First-principles data

In the lab, La3InN (Pm-3m) shows a volume of 26.96 Å³/atom (diffraction). We ran HSE on antiperovskite La3InN (Pm-3m, No. 221) and found that its volume is 27 Å³ per atom.
We ran GGA-PBEsol on La3Y2LuSb3Bi3 (Cm, No. 8) and found that its lowest optical phonon at the zone centre (negative if imaginary) is 55.04 cm⁻¹.
When YTa2Ge2 (I4/mmm, No. 139) is calculated with GGA-PBEsol (remark: without LO-TO splitting), the highest zone-center phonon is 286 cm⁻¹.
We ran HSE on Sc4InN2S (P-6m2) and found that its density of states within about 0.2 eV of the Fermi level is 0.353 states/eV per atom.
When TiZrTa2Si2 (I4mm, No. 107) is calculated with PET-OMAD-S (machine-learned potential), the shear modulus (Hill average) is 47.80 GPa, the Young's modulus (Hill average) is 129.9 GPa, the elastic constant C11 is 181.9 GPa, the elastic constant C12 is 173.6 GPa, the elastic constant C13 is 94.43 GPa and the elastic constant C33 is 298.7 GPa.
When PH4Br (P4/nmm) (+4.5% shear strain between [100] and [001]) is calculated with HSE06+D3, the theoretical smallest direct gap is 5.442 eV, the energy relative to the unstrained cell is 0.921 meV/atom and the shear stress is 0.503 GPa.
When SrCdAgSn2 (I-4m2, No. 119) is calculated with PBEsol+D3(BJ), the volume is 25 Å³ per atom.
When V2Fe3Al (P4/mmm, No. 123) is calculated with PET-OMat-S (machine-learned potential), the bulk modulus is 186 GPa.